Simulation summary

## BaCaP2As2 [P-1]
rev-vdW-DF2 results
cell volume per atom: 25 Å^3/atom

## ordered PtSe0.5S0.5 [Fmmm]
PET-OMAD-S (machine-learned potential) results
cell volume per atom: 20 Å^3/atom

## Bi2S3 [R-3m]
rVV10 results
cell volume per atom: 27 Å^3/atom
experimental value: Bi2S3 (Pnma): volume 25.36 Å³/atom (diffraction)

## LaSbO4 [C2/c]
r²SCAN results
cell volume per atom: 14 Å^3/atom

## LaPtZnAl2 [I4mm]
vdW-DF-C09 results
cell volume per atom: 20 Å^3/atom

## GdCuO2 [P6_3/mmc], pressure: 1.5 GPa
HSE06 results
cell volume per atom: 16 Å^3/atom

## CaTiB4 [P6/mmm]
SevenNet-0 (machine-learned potential) results
cell volume per atom: 10 Å^3/atom

## SrCdZn2Si2 [P-3m1]
HSE06 results
cell volume per atom: 21 Å^3/atom

## CoCu2In2 [P3m1]
r²SCAN results
remark: doubtful
cell volume per atom: 16 Å^3/atom

## Ca3Ag2Al [Cmmm]
BEEF-vdW results
cell volume per atom: 27 Å^3/atom

## MgCd2SeTe2 [Imm2]
OFR2 results
cell volume per atom: 31 Å^3/atom

## corundum-type V2O3
r²SCAN+rVV10 results
cell volume per atom: 10 Å^3/atom
experimental value: volume 9.88 Å³/atom (diffraction)